Simulation summary

Bi2O2Se (space group I4/mmm) / HSE06 / calculated lowest direct bandgap 2.185 eV
MoPt3 (space group Pmmm) / EAM (force field) / volume 15.2 Å³ per atom
Ga4GeP2Se (space group I-42m) / SevenNet-0 (machine-learned potential) / elastic constant C44 23.72 GPa / ν_VRH 0.340 / longitudinal wave speed c_L in a polycrystal 4.274 km/s / polycrystalline shear wave velocity 2.102 km/s / Debye temperature from elastic constants 249.2 K
Nb3V2Cr (space group Cmmm), (001)-plane biaxial strain: +3.6%, cell clamped out of plane / r2SCAN (remark: without LO-TO splitting) / highest-frequency Γ mode without LO–TO splitting 239 1/cm
SnPb4S2Te3 (space group Cm) / r2SCAN-L / volume 31.6 Å³ per atom
La2TeSeCl2 (space group Pmm2) / rVV10 (remark: doubtful: the cell and its end members may not have kept one structure) / energy of mixing ΔE_mix (reference states: LaSeCl and LaTeCl, both in space group Pmmn) 35.05 meV/atom
Fe2CoPt6Ni3 (space group C2/m) / rev-vdW-DF2 / net magnetization 1.05 μ_B/atom
Sc2AgZn (space group Cmcm) / AM05 / volume 18.8 Å³ per atom
Mg4ZnCdS6 (space group C2/m), at a pressure of 20 GPa / PBEsol (remark: without LO-TO splitting) / highest-frequency Γ mode without LO–TO splitting 448 1/cm
Na2LiRhH6 (space group P-3m1), (0001)-plane biaxial strain: +1.6%, cell clamped out of plane / r2SCAN (remark: without LO-TO splitting) / highest-frequency Γ mode without LO–TO splitting 1914 1/cm
ordered Sn0.25Ge0.75C (space group Amm2) / SOGGA11 / static dielectric constant 12.3
Zr2VAl3 (space group R-3m), -1.2% uniaxial strain along [0001] / LDA / density of states N(E) averaged over approximately E_F ± 0.2 eV 1.043 states/eV per atom / max. atomic spin moment m_s 0.000 μB / spin polarization near E_F -2.17 %
Ga2AlAsBi2 (space group P3m1) / r2SCAN / volume 29.0 Å³ per atom
K3P (space group P63/mmc), +3.6% biaxial strain in the (0001) plane / r2SCAN / unit-cell edge length a 5.881 Å / c-axis lattice parameter 9.948 Å / mass per unit volume 1.653 g/cc / average nearest-neighbor distance 3.302 Å / shortest K–neighbor distance in the first coordination shell 3.270 Å / largest K–ligand distance in the first coordination shell 3.799 Å [observed: unstrained K3P (hexagonal, P63/mmc): a = 5.69 Å]
Mg2ZnO3 (space group Immm), +2.4% shear deformation between [010] and [100] / LDA / energy relative to the unstrained structure 2.190 meV/atom / shear stress τ 3.167 GPa
VMnAl (space group I4mm) / LDA / lowest ω_opt(Γ) (< 0 if imaginary) 226.8 1/cm
TiNiAg (space group I4mm) / PET-OMat-S (machine-learned potential) / Voigt–Reuss–Hill shear modulus 53.02 GPa / Young's modulus E in the Hill approximation 140.2 GPa / elastic constant C11 176.0 GPa / elastic constant C12 135.3 GPa / elastic constant C13 94.19 GPa / elastic constant C33 187.2 GPa
ScIn3Te6 (space group R3) / r2SCAN+D3(BJ) / calculated lowest direct bandgap 0.432 eV
ScNi4Au (space group F-43m) / SevenNet-0 (machine-learned potential) / lowest ω_opt(Γ) (< 0 if imaginary) 79.22 1/cm
ordered TiS0.5Se1.5 (space group P-1) / rev-vdW-DF2 / volume 22.1 Å³ per atom
ZrSnSSe3 (space group P3m1), at a pressure of 1 GPa / r2SCAN+D3(BJ)-ATM / calculated band gap 0.77 eV
SnGe5 (space group Imm2), (010) in-plane biaxial strain of +1.5% / LDA (remark: without LO-TO splitting) / highest-frequency Γ mode without LO–TO splitting 278 1/cm
CdCl2 (space group P42/mnm) / B3PW91 / calculated lowest direct bandgap 4.193 eV [observed: CdCl2 (R-3m): band gap = 6.4 eV (single crystal, near-normal-incidence reflectance)]
Ca4Pt2FeNiN2 (space group I4/mmm), (001)-plane biaxial strain: +1.6%, cell clamped out of plane / EV93 / density of states N(E) averaged over approximately E_F ± 0.2 eV 0.327 states/eV per atom / spin polarization near E_F 21.10 % / max. atomic spin moment m_s 2.192 μB